Calculated properties

Compound  Space group  Method  Volume per atom [Å³ per atom]  expt.
NiPtZn  C2/m, #12  DFT (r2SCAN)  13  -
Li₃PmHo₂Te₆  C2/m, #12  r2SCAN+rVV10  29  -
SrCu₂Zn  R3m, #160  DFT (r2SCAN)  21  -
Ti₂NbIn  P4/mmm, #123  DFT (r2SCAN)  18  -
C₁₂H₁₄O₂  P-1, #2  r2SCAN+rVV10  9  -
RhIrCuGe  F-43m, #216  DFT (r2SCAN)  13  -
SrAu9Zn2  I41/amd  DFT (r2SCAN)  19  -
Co₄AuGa₅  P4/mmm, #123  DFT (r2SCAN)  13  -
SrLa₂Te₄  I-42d, #122  r2SCAN+rVV10  33  -
Y₂RhPt  P4/mmm, #123  DFT (r2SCAN)  21  -
Sc2ZnSi2  C2/m  DFT (r2SCAN)  17  -
Tl₃Cr₂Cl₉  P6₃/mmc, #194  r2SCAN+U+rVV10  25  -
C₂₄H₃₄O₁₄  P-1, #2  r2SCAN+rVV10  9  -
Rh₃In  I4/mmm, #139  DFT (r2SCAN)  15  -
NiRhSi₂  P4mm, #99  DFT (r2SCAN)  12  -
Sc₂Zr  C2/m, #12  DFT (r2SCAN)  24  -
Er₂S₃  P2₁/m, #11  DFT (r2SCAN)  22  -
Y6NiRh  Pmc21  DFT (r2SCAN)  27  -
CrRhSbO6  P42nm  r2SCAN+U  11  -
YSc₂ZrAs₄  P2/m, #10  DFT (r2SCAN)  21  -
AcSi₃N₅  P2₁2₁2₁, #19  DFT (r2SCAN)  12  -
C₄H₁₀Bi  P2₁/c, #14  r2SCAN+rVV10  10  -
Ti₄CoNi₃  Pmma, #51  DFT (r2SCAN)  13  -
C₆H₈Li₂O₁₀S₂  P-1, #2  r2SCAN+rVV10  10  volume 10.09 Å³/atom (295 K, diffraction)